{"compound": "W₃Ta", "space_group": "Ama2, No. 40", "method": "SevenNet-l3i5 (machine-learned potential)", "bulk modulus K [GPa]": 283}
{"compound": "Ag₃BiS₄", "space_group": "I4̄2m, No. 121", "system": "at the lattice parameters of Ag₃BiSe₄", "method": "DFT (r2SCAN)", "lowest zone-centre optic mode frequency (negative when imaginary) [cm-1]": 36.63}
{"compound": "Cu₃In₃SiSe₈", "space_group": "P4̄, No. 81", "system": "at the lattice parameters of Cu₃Ga₃SiSe₈", "method": "DFT (PBEsol)", "calculated energy gap [eV]": 0.45}
{"compound": "Fe₂InB₂", "space_group": "Cmmm, No. 65", "method": "DFT (r2SCAN)", "volume per atom [A^3/atom]": 10.4}
{"compound": "1T-NbSe₂", "method": "GFN1-xTB (tight binding)", "mean density of states in a window of roughly ±0.2 eV centred on EF [states/eV per atom]": 1.211, "avg. Fermi velocity vF [10⁵ m/s]": 2.050}
{"compound": "Zr₃STe₅", "space_group": "P3m1, No. 156", "method": "r²SCAN+rVV10", "volume per atom [A^3/atom]": 29.6}
{"compound": "Ag₂Al₂TeSe₃", "space_group": "Pm, No. 6", "method": "MS1", "calculated energy gap [eV]": 0.23}
{"compound": "ZnPS₃", "space_group": "C2/m, No. 12", "method": "r²SCAN+D3(BJ)", "remark": "without LO-TO splitting", "highest Γ-point phonon frequency [cm-1]": 569, "measured": "highest zone-centre phonon = 578 cm⁻¹ (at room temperature, by Raman spectroscopy, on a single crystal)"}
{"compound": "AlBN₂", "space_group": "Pmn2₁, No. 31", "system": "pressurized to 16 GPa", "method": "DFT (r2SCAN)", "calculated energy gap [eV]": 4.86}
{"compound": "LaYO₂H₂", "space_group": "P4̄m2, No. 115", "method": "DFT (r2SCAN)", "volume per atom [A^3/atom]": 13.7}
{"compound": "Y₂ZrP₃", "space_group": "I4/mmm, No. 139", "method": "DFT (r2SCAN)", "a-axis lattice constant [Å]": 3.920, "c-axis length [Å]": 16.57, "crystal density [g cm⁻³]": 4.722, "mean nearest-neighbour (NN) spacing [Å]": 2.718, "shortest center-to-vertex distance in the Zr coordination polyhedron [Å]": 2.677, "longest Zr–X distance (X = first-shell neighbor) [Å]": 2.772}
{"compound": "Cs₂MgGeCl₆", "space_group": "Fm3̄m, No. 225", "method": "hybrid DFT (HSE06)", "lowest zone-centre optic mode frequency (negative when imaginary) [cm-1]": 50.38}
{"compound": "ZrSHCl", "space_group": "R3m, No. 160", "system": "+1.2% strain applied along the [11̄00] axis", "method": "PET-OMat-S+D3(BJ) (machine-learned potential)", "lowest zone-centre optic mode frequency (negative when imaginary) [cm-1]": 181.5}
{"compound": "Nb₂V₃Fe", "space_group": "R3̄m, No. 166", "method": "DFT (PBEsol)", "volume per atom [A^3/atom]": 14.1}
{"compound": "Y₂CoPdC", "space_group": "P4/mmm, No. 123", "method": "DFT (r2SCAN)", "phonon-induced electrical resistivity parallel to the basal plane at 300 K [μΩ-cm]": 20.12, "phonon-limited resistivity along the c axis at 300 K [μΩ-cm]": 7.072, "electron-phonon coupling constant λ": 0.266, "electron mean free path (EMFP) at 300 K [nm]": 12.27}
{"compound": "IrRu₂", "space_group": "Immm, No. 71", "method": "DFT (r2SCAN)", "resistivity ρ at 300 K [μΩ-cm]": 8.4}
{"compound": "B3P2N", "space_group": "P3m1", "method": "hybrid DFT (HSE06)", "polycrystalline shear wave velocity [km s⁻¹]": 7.002, "θD^el [K]": 1081}
{"compound": "YRh₃Al₂", "space_group": "P6/mmm, No. 191", "system": "at the lattice parameters of YCu₃Al₂", "method": "DFT (r2SCAN)", "ρ0λ along c [10⁻¹⁶ Ω m²]": 5.627}
{"compound": "Ba3Al2MoO9", "space_group": "P-3m1", "method": "DFT (r2SCAN)", "crystal density [g cm⁻³]": 6.323, "mean nearest-neighbour (NN) spacing [Å]": 2.086, "a-axis lattice constant [Å]": 5.584, "c-axis length [Å]": 6.864, "average distance between Ba and its 12 nearest neighbours [Å]": 2.796}
{"compound": "LiRbNa2S2", "space_group": "P4mm", "method": "DFT (PBEsol)", "electron effective mass [mₑ]": 0.31}
{"compound": "C₂I₄S₂", "space_group": "P2₁/c, No. 14", "method": "HSE06+D3(BJ)", "E_f [eV atom⁻¹]": 0.22}
{"compound": "Fe₄CoNiB₄", "space_group": "C2/m, No. 12", "method": "hybrid DFT (HSE06)", "remark": "doubtful: the cell and its end members may not have kept one structure", "enthalpy of mixing ΔH_mix from the Cmmm end members Fe₂NiB₂ and Fe₂CoB₂ [meV atom⁻¹]": -20.87}
{"compound": "TaOsFeZn", "space_group": "Imm2", "method": "DFT (PBEsol)", "volume per atom [A^3/atom]": 13.7}
{"compound": "Cd₂Hg₂ZnSe₅", "space_group": "Imm2, No. 44", "method": "Stillinger-Weber (force field)", "lowest zone-centre optic mode frequency (negative when imaginary) [cm-1]": 40.57}
{"compound": "ZnHgS₂", "space_group": "I4̄2d, No. 122", "method": "optB88-vdW", "E_f [eV atom⁻¹]": -0.60}
{"compound": "Zn₂Ga₂Sn₂Bi₅Sb", "space_group": "C2, No. 5", "method": "hybrid DFT (HSE06)", "E_f [eV atom⁻¹]": 0.00}
{"compound": "Ba4Ge3O10", "space_group": "I4/mmm", "system": "on the lattice of Ba4Sn3O10", "method": "DFT (PBEsol)", "mean density of states in a window of roughly ±0.4 eV centred on EF [states/eV per atom]": 0.286}
{"compound": "TaSn₂", "space_group": "I4/mcm, No. 140", "method": "r²SCAN+SOC", "E_f [eV atom⁻¹]": 0.04}
{"compound": "LiBiTi₂O₆", "space_group": "Pmm2, No. 25", "method": "DFT (r2SCAN)", "volume per atom [A^3/atom]": 13.0}
{"compound": "Heusler MnCo₂Si", "system": "(110) in-plane biaxial strain of +4.5%", "method": "hybrid DFT (HSE06)", "volume per atom [A^3/atom]": 11.7, "measured": "unstrained MnCo2Si (Fm-3m): volume = 11.09 Å³/atom (diffraction)"}
{"compound": "Rb₂Cd₂SnTe₄", "space_group": "C2/m, No. 12", "method": "hybrid DFT (HSE06)", "calculated energy gap [eV]": 1.51}
{"compound": "KHS", "space_group": "P2₁/m, No. 11", "method": "DD-RSH-CAM", "calculated energy gap [eV]": 6.04}